Calculated properties

MACE-MPA-0 (machine-learned potential) predicts that tetragonal Co₂NiSi₆ (I4/mmm, tetragonal) (+1% [100] uniaxial strain) has a lowest ω_opt(Γ) (< 0 if imaginary) of 133.0 cm⁻¹.
Experiment gives MgH2 (P42/mnm) a refractive index of 1.95 (alpha, rutile type, at 589.3 nm, in the basal plane, optical measurement). GGA-PBEsol predicts that α-MgH2 (P42/mnm) has a lowest ω_opt(Γ) (< 0 if imaginary) of 181.2 cm⁻¹, a mean clamped-ion dielectric constant of 4.176, a long-wavelength index of refraction (isotropic average) of 2.044 and a Δn (ne − no) of 0.012.
DFT-LDA gives B2 AlRu (Pm3̄m, cubic) (-2% [111] uniaxial strain) a lowest ω_opt(Γ) (< 0 if imaginary) of 315.4 cm⁻¹.
GGA-PBEsol gives tetragonal TaVO₅ (I4mm, tetragonal) (in the unit cell of TaNbO₅) a lowest ω_opt(Γ) (< 0 if imaginary) of -660.4 cm⁻¹.
r²SCAN predicts that TlBiS2 (R-3m) has a lowest ω_opt(Γ) (< 0 if imaginary) of 39.42 cm⁻¹.
GGA-PBEsol predicts that TiSi (Cmmm) has a lowest ω_opt(Γ) (< 0 if imaginary) of 147.2 cm⁻¹.
GGA-PBE gives monoclinic Pb₅SnS₃Se₃ (Cm, monoclinic) a lowest ω_opt(Γ) (< 0 if imaginary) of 12.28 cm⁻¹.
PBE+D3(BJ) gives hexagonal B₂NP (P6̄m2, hexagonal) a lowest ω_opt(Γ) (< 0 if imaginary) of -208.8 cm⁻¹.
GGA-PBE predicts that h-ScN (P6₃/mmc, hexagonal) has a lowest ω_opt(Γ) (< 0 if imaginary) of 224.7 cm⁻¹.
PET-OMAD-S (machine-learned potential) predicts that trigonal MgSnN₂ (P3m1, trigonal) (at 10 GPa) has a lowest ω_opt(Γ) (< 0 if imaginary) of 119.0 cm⁻¹.
GGA-PBEsol predicts that a 2D sheet of GeAsSe (strained +3% along both in-plane axes) has a lowest ω_opt(Γ) (< 0 if imaginary) of 23.61 cm⁻¹.
MACE-MPA-0 (machine-learned potential) predicts that rhombohedral AlInO₃ (R3c, rhombohedral) (-3% [112̄0] uniaxial strain) has a lowest ω_opt(Γ) (< 0 if imaginary) of 140.9 cm⁻¹.
PBE+D3(BJ) predicts that tetragonal GaAlSb₂ (P4̄m2, tetragonal) has a lowest ω_opt(Γ) (< 0 if imaginary) of 54.54 cm⁻¹.
GGA-PBEsol predicts that austenitic Ni₂MnGa has a lowest ω_opt(Γ) (< 0 if imaginary) of 171.4 cm⁻¹.
EAM (force field) predicts that tetragonal Fe₆CuNi (P4/mmm, tetragonal) has a lowest ω_opt(Γ) (< 0 if imaginary) of 105.5 cm⁻¹.
PET-OMat-S (machine-learned potential) gives monoclinic GaAl₂BN₄ (Pm, monoclinic) a lowest ω_opt(Γ) (< 0 if imaginary) of -217.8 cm⁻¹.